Within r2SCAN, skutterudite CeRu4P12 is found to have a spin moment of cerium of 0.69 μ_B.
Within revPBE, NaCl-type CeN is found to have a spin moment of cerium of 0.35 μ_B.
Within LAK, CeNi2Al3 (space group No. 191) is found to have a spin moment of cerium of 0.82 μ_B.
CeAl2 (space group Fd-3m) was studied in LAK, where its spin moment of cerium equals 0.97 μ_B. Experiment gives CeAl2 (Fd-3m) an ordered moment of 0.53 μB (for Ce).
Within MS2, Tl2CeP2S7 (space group P21/c) is found to have a spin moment of cerium of 0.99 μ_B.
CeRhAs (space group Pnma) was studied in OFR2, where its spin moment of cerium equals 0.00 μ_B.
CePt (space group No. 63) was studied in LAK, where its spin moment of cerium equals 1.14 μ_B.
Within r²SCANh, filled skutterudite CeFe4P12 is found to have a spin moment of cerium of 0.66 μ_B.
CeRu4Sb12 (space group Im-3) was studied in rVV10, where its spin moment of cerium equals 0.00 μ_B.
Within BLYP, CePO4 (space group No. 14) is found to have a spin moment of cerium of 0.95 μ_B.
Within r²SCAN+D4, CeIn3 (space group No. 221) is found to have a spin moment of cerium of 0.95 μ_B. Measurements on CeIn3 (Pm-3m) find an ordered moment of 0.6 μB (for Ce, neutron scattering).
Within LAK, CeCoIn5 (space group No. 123) is found to have a spin moment of cerium of 1.08 μ_B and a spin moment of cobalt of 1.75 μ_B.
CeCo3B2 (space group No. 191) was studied in vdW-DF2, where its spin moment of cerium equals 0.29 μ_B and its spin moment of cobalt equals 0.05 μ_B.
Within optB86b-vdW, hexagonal Ce2O3 is found to have a spin moment of cerium of 0.81 μ_B.
CeSi (space group Pnma) was studied in HSE06+D3, where its spin moment of cerium equals 1.12 μ_B.
CeB6 (space group Pm-3m) was studied in PBE+D3, where its spin moment of cerium equals 0.65 μ_B. Measurements on it find an ordered moment of 0.7 μB (CaB6 type, for Ce, 1.3 K).